Simulation summary

[r2SCAN, from the optical spectrum] Cu9Mg2Ca [P6_3/mmc]: ω_p,intra = 5.24 eV
[HSE06] Cd5Al2Te8 [I-4m2]: calculated band-gap energy = 2.0 eV
[r2SCAN] (101) VScP surface [Pnma]: E_vac − E_F = 3.2 eV
[HSE06] SnAu2BaS4 [C222_1]: n-type Fermi surface complexity factor N_v*K* from HSE06 = 1, HSE06 electron effective mass along the lightest direction = 0.35 m0, HSE06 electron effective mass along the heaviest direction = 0.57 m0, minimum same-k energy spacing from the lowest conduction band to the next near the conduction band minimum in HSE06 = 0.65 eV, assured electron complexity factor (HSE06) = 1, assured electron density-of-states effective mass (HSE06) = 0.40 m0
[HSE06, on the structure from r2SCAN+rVV10] cadmium selenogallate (CdGa2Se4) [I4/m]: HSE06 electronic dielectric constant = 6.49 [experiment: CdGa2Se4 (I-4): electronic permittivity 6.2 (along c)]
[r2SCAN] orthorhombic LaInO3 [Pnma], no spin: crystal density = 7.12 g/cm3, E_coh per atom = 5.77 eV per atom
[perturbation theory (r2SCAN)] MgZnSi2Sb4 [I-4]: high-frequency dielectric constant ε_∞ used in the AMSET calculation = 12.9
[r2SCAN] Fe3Ge [Fm-3m]: maximum magnetic moment on an individual atom = 2.71 μB, magnetic polarization J = 1.76 T, abs(P(E_F)) = 47 %, energy of the lowest non-ferromagnetic order relative to the ferromagnetic state = 96 meV per magnetic atom [experiment: saturation moment per atom 1.323 μB (saturation magnetisation); Fe3Ge (Pm-3m): ordered moment 2.2 μB (for Fe, by magnetisation measurements)]